Within rev-vdW-DF2, Ge2Ga2Te5 (P-3m1) ((0001) in-plane biaxial strain of +1.6%) is found to have a strain component in the direction normal to (0001) of -1.981 %.

Within TPSS, MgZnO2 (magnesium zinc oxide) (P3m1) ((0001) in-plane biaxial strain of -2.25%) is found to have a theoretical direct gap Eg,dir of 1.928 eV. In the lab, MgZnO2 (alloy, P63mc) shows a band gap of 4.5 eV (film).

Within GGA-PBEsol, Th3Si2 (thorium silicide) (P4/mbm) ((100) in-plane biaxial strain of -2%) is found to have a volume per atom of 24 A^3/atom. Measurements on unstrained Th3Si2 (P4/mbm) find a volume of 25.50 Å³/atom (diffraction).

Mo4SSeTe6 (Pm) was studied in MACE-MPA-0+D3(BJ) (machine-learned potential), where its lowest zone-center optical phonon frequency (negative if imaginary) equals 19.35 cm-1.

Within GGA-PBE, Fe4SnSi3 (iron tin silicide) (R3) is found to have a net magnetic moment μ of 0.5 Bohr magnetons per atom.

Within DFT-LDA, cesium auride (CsAu) (Pm-3m) (-0.75% uniaxial strain parallel to [111]) (remark: without LO-TO splitting) is found to have a top zone-centre optical mode of 71 cm-1.

Within GGA-PBE, Ti2TaNbRu4 intermetallic (P4/mmm) is found to have an average DOS within approximately ±0.2 eV of the Fermi level of 0.734 states/eV per atom.

Within PBE+D3, In3GaSbAs3 (Pm) ((001) in-plane biaxial strain of -1.5%) is found to have a volume per atom of 29 A^3/atom.

LaYV2O6 (lanthanum yttrium vanadium oxide) (P-3m1) (alternating spin-up and spin-down (0001) planes) was studied in HSE, where its net magnetic moment μ equals 0.0 Bohr magnetons per atom.

boron nitride (BN) (P-6m2) was studied in rev-vdW-DF2, where its compression modulus equals 140 GPa. When BN (zincblende, F-43m) is measured, the bulk modulus is 401 GPa (ceramic).

BST50 (BaSrTi2O6) (I4mm) ((001) in-plane biaxial strain of +1.2%) was studied in MACE-MPA-0 (machine-learned potential), where its volume per atom equals 13 A^3/atom.

NaLiNbO2 (sodium lithium niobium oxide) (P3m1) (pressurized to 2.5 GPa) was studied in GGA-PBE, where its volume per atom equals 12 A^3/atom.